DFT results

With r²SCAN+D3(BJ), we obtain for rhombohedral Ca2Rh3Cd in R-3m a calculated bandgap energy of 0.00 eV.
Calculations on tetragonal Cd2HgZnS4 in P-4m2 with DFT-PBEsol (remark: doubtful) yield a mean high-frequency relative permittivity of 7.468, an orientation-averaged phonon thermal conductivity at room temperature of 2.444 W m-1 K-1, a κ_ph(300 K) perpendicular to the c axis of 2.936 W m-1 K-1, a lattice thermal conductivity parallel to c (300 K) of 1.460 W m-1 K-1, an isotopically pure lattice thermal conductivity κ_pure at room temperature, averaged over x, y and z of 2.503 W m-1 K-1 and a n_avg (long-wavelength limit, mean over directions) of 2.733.
Calculations on beta-InSe in P63/mmc (+1% uniaxial strain along [11-20], other dimensions held) with r²SCAN+D3(BJ) yield a total energy per atom referenced to zero strain of 0.632 meV/atom and a uniaxial stress (+ tensile, − compressive) of 0.681 GPa.
Calculations on Si-III (8 GPa) with modified Tersoff (force field) yield a V/N of 16.9 A^3/atom. In the lab, Si (Ia-3) at ambient pressure shows a volume of 18.26 Å³/atom (diffraction).
With DFT-PBEsol, we obtain for PbPO2Br in I4mm (remark: without LO-TO splitting) a highest Γ-point phonon frequency of 451 cm^-1.
Calculations on orthorhombic Na4Be4AsP3 in Imm2 with DFT-PBEsol yield a K_0 of 52 GPa.
With DFT-HSE06, we obtain for tetragonal NaYS2 in I41/amd a calculated direct gap E_g,dir of 3.071 eV.
Calculations on Ba2LaBiO6 in Fm-3m with DFT-PBEsol (remark: without LO-TO splitting) yield a highest Γ-point phonon frequency of 686 cm^-1.
Calculations on rhombohedral In3GaAs3P in R3m with GFN1-xTB (tight binding) yield a V/N of 26.2 A^3/atom.
Calculations on MnV2O4 in Fd-3m (on the lattice of ZnV2O4) with TASK yield a DOS within ~0.4 eV of E_F of 0.618 states/eV per atom, a DOS spin polarization near E_F of 100 % and a maximum local spin moment of 4.515 μB. Experimentally, MnV2O4 (Fd-3m) has an ordered moment of 4.2 μB (for Mn, roughly, at 5 K, by neutron diffraction, on a powder).
Calculations on cubic ScAgZn2 in F-43m with DFT-r2SCAN yield a formation energy from the elements of -0.27 eV/atom.
Calculations on monoclinic Zr8AgAuIn2 in C2/m with DFT-PBEsol yield a DOS within ~0.4 eV of E_F of 0.901 states/eV per atom.